Calculated properties

At the LDA level, a thin (110)-oriented layer of GaSb (about 9 Å thick) shows an E_vac − E_VBM of 4.7 eV.

When InSb (F-43m) is measured, the ionisation energy is 4.77 eV (photothreshold). At the WC level, the (11-20) surface of wurtzite InSb (11.4 Å film) shows an E_vac − E_VBM of 4.7 eV.

According to RPBE, the (010) surface of Ge2N2O (space group Cmc21) (5.8 Å film) has an E_vac − E_VBM of 6.2 eV.

At the GGA-PBE level, the (100) surface of cristobalite-type BAsO4 (9.0 Å film) shows an E_vac − E_VBM of 8.4 eV.

In the lab, TiO2 (anatase, I41/amd) shows an ionisation energy of 7.3 eV (valence band maximum relative to vacuum). At the GGA-PBEsol level, the (100) surface of TiO2(B) (space group C2/m, #12) (5.8 Å film) shows an E_vac − E_VBM of 8.0 eV.

At the PBE+D3(BJ) level, a freestanding sheet of LaYGeI2 (space group R3m, #160) (1 layer) (remark: doubtful) shows an E_vac − E_VBM of 4.6 eV.

At the GGA-PBE level, the (010) surface of SnGe2Te3 (space group Cm, #8) (4.2 Å film) shows an E_vac − E_VBM of 4.5 eV.

At the RPBE level, the (010) surface of BaNCSCl (space group P21/m, #11) (6.9 Å film) shows an E_vac − E_VBM of 5.3 eV.

Experiment gives Sb2Se3 (orthorhombic, Pbnm setting, Pnma) an ionisation energy of 5.13 eV ((100) face, XPS valence band edge and secondary electron cut-off). At the PBE0@PBE level, a sheet of Sb2Se3 (space group Pnma) (2 layers) shows an E_vac − E_VBM of 5.6 eV.

At the LDA level, a freestanding sheet of Ta2ZnS4 (space group P-3m1, #164) (1 layer) shows an E_vac − E_VBM of 5.6 eV.

At the PBE+D3 level, the (001) surface of Ruddlesden-Popper Ba2PbO4 (space group I4/mmm) (13.3 Å film) shows an E_vac − E_VBM of 4.0 eV.

When GaSe (phase not stated) is measured, the ionisation energy is 5.4 eV. According to PBE0@PBE, a freestanding sheet of γ-GaSe (1 layer) has an E_vac − E_VBM of 6.6 eV.

According to GGA-PBE, a thin (10-10)-oriented layer of CdTe (about 12 Å thick, with Se for the outermost Te) has an E_vac − E_VBM of 5.5 eV.

In experiments on GaAs (F-43m), the ionisation energy is 5.4 eV (clean surface prepared in UHV, approximate). According to HSE06@PBE, the (10-10) surface of wurtzite GaAs (space group P63mc, #186) (3.5 Å film) has an E_vac − E_VBM of 5.7 eV.

According to PBE+D3, the (11-20) surface of Al3PAs2 (space group P3m1) (4.0 Å film) has an E_vac − E_VBM of 5.7 eV.

At the r2SCAN+D3(BJ) level, a freestanding sheet of ordered W0.5Mo0.5SSe (space group Pm, #6) (1 layer) (remark: doubtful) shows an E_vac − E_VBM of 6.1 eV.

According to GGA-PBE, the (11-20) surface of GaAlNAs (space group R3m, #160) (7.1 Å film) has an E_vac − E_VBM of 4.8 eV.

At the GGA-PBE level, the (11-20) surface of ordered In0.5Al0.5N (space group R3m, #160) (9.9 Å film) shows an E_vac − E_VBM of 5.2 eV.

At the HSE06@PBE level, a (001) film of AgCl (about 11 Å thick, with Na for the outermost Ag) shows an E_vac − E_VBM of 5.9 eV.

According to GGA-PBEsol, the (11-20) surface of ordered Mg0.5Cd0.5Te (space group P3m1, #156) (6.9 Å film) has an E_vac − E_VBM of 5.6 eV.

At the PBE+D3(BJ) level, the (010) surface of InAl2Sb3 (space group Imm2, #44) (6.7 Å film) shows an E_vac − E_VBM of 4.7 eV.

According to HSE06@PBE, the (010) surface of ordered Ga0.6Al0.4P0.8As0.2 (space group Cm, #8) (3.9 Å film) has an E_vac − E_VBM of 6.1 eV.

When CsCl (Pm-3m) is measured, the ionisation energy is 7.71 eV (photoelectric threshold). At the PBE+D4 level, the (110) surface of B2 CsCl (11.2 Å film) shows an E_vac − E_VBM of 5.4 eV.

At the PBE+D3(BJ) level, a freestanding sheet of TiSnSe4 (space group P21/m, #11) (1 layer) shows an E_vac − E_VBM of 5.5 eV.